Computed values

Bi5SbS9, atomically thin sheet, biaxial strain ε∥ = +3% / LAK / calculated electronic band gap: 1.2 eV
LaFeO3 (space group R-3c), spins alternating (0001) planes / PBEsol (remark: doubtful) / calculated electronic band gap: 0.4 eV
Co-Pd compound CoPd (space group C2/m, #12) / PBE / calculated electronic band gap: 0.0 eV; vs measured: Pd0.5Co0.5 (alloy): band gap 0 eV (metallic, no gap)
titanium tantalum aluminum carbide (Ti2TaAlC2) (space group P63/mmc, #194) / PBEsol / calculated electronic band gap: 0.0 eV
cubic BaTiO3 (space group Pm-3m), started as Pm-3m / AM05 / calculated electronic band gap: 1.8 eV; vs measured: band gap 3.41 eV (thermal gap from high-temperature equilibrium conductivity (above 600 C), conductivity minimum vs PO2)
anti-CdI2-type Ti2O (space group P-3m1), at 4 GPa / GFN1-xTB (tight binding) / calculated electronic band gap: 0.0 eV
HfZrO4 (space group R-3m) / rSCAN / calculated electronic band gap: 4.0 eV
lanthanum lutetium tantalum oxide (LaLuTa2O8) (space group P2, #3), same cell size and shape as YLuTa2O8 / WC / calculated electronic band gap: 4.0 eV
tungsten chromium oxide (WCrO6) (space group Pm, #6) / HSE06 / calculated electronic band gap: 3.2 eV
hexagonal lanthanum sesquioxide (space group P-3m1, #164), at p = 3 GPa / PBE0@PBE / calculated electronic band gap: 6.4 eV; vs measured: La2O3 (P-3m1) at ambient pressure: band gap 5.4 eV
lead mercury sulfide (PbHgS2) (space group R3m, #160), at p = 6 GPa / HSE06@PBE / calculated electronic band gap: 0.8 eV
alpha-quartz germanium(IV) oxide, at p = 4.5 GPa / GW (G0W0 from PBE) / calculated electronic band gap: 5.9 eV; vs measured: GeO2 (hexagonal, quartz type, P3121) at ambient pressure: band gap 6.6 eV
ordered Hg0.5Zn0.5S0.75Se0.25 (space group P3m1, #156), +2.4% biaxial strain parallel to (11-20) / PBE / calculated electronic band gap: 0.0 eV
magnesium tin oxide (MgSnO2) (space group P4mm, #99) / GW (G0W0 from PBE) / calculated electronic band gap: 2.3 eV
disodium disilicate (space group P4/mmm, #123), +1% biaxial strain parallel to (100) / HSEsol / calculated electronic band gap: 3.1 eV
HfSSe, atomically thin sheet / RPBE / calculated electronic band gap: 1.0 eV
LiI (space group Fm-3m), at 1 GPa / B3LYP / calculated electronic band gap: 5.9 eV; vs measured: LiI (NaCl structure, Fm-3m) at ambient pressure: band gap 6.1 eV
ordered Ge0.8125Si0.1875 (space group Cm, #8), ε_[010] = -1.5%, uniaxial / HSE06@PBE / calculated electronic band gap: 0.6 eV
cubic strontium titanium trioxide (space group Pm-3m, #221), strained +2.25% in shear between [110] and [001] / r2SCAN / calculated electronic band gap: 2.2 eV; vs measured: unstrained SrTiO3 (perovskite, Pm-3m): band gap 3.25 eV (ellipsometry)
ordered InP0.5As0.5 (space group P-4m2, #115) / HSE06 / calculated electronic band gap: 0.4 eV
4H-germanium carbide, P63mc configuration 2 prior to optimization / PBEsol / calculated electronic band gap: 2.0 eV
alpha-quartz silicon(IV) oxide (space group P3221, #154) / GW (G0W0 from PBE) / calculated electronic band gap: 8.9 eV; vs measured: band gap 8.9 eV (hexagonal, direct)
tantalum tungsten carbide (Ta3WC4) (space group C2/m, #12), C2/m-type order, 46% pairs of dissimilar atoms / LDA / calculated electronic band gap: 0.0 eV
ordered NbW0.5Mo0.5Te4 (space group Pmm2, #25) / rev-vdW-DF2 / calculated electronic band gap: 0.0 eV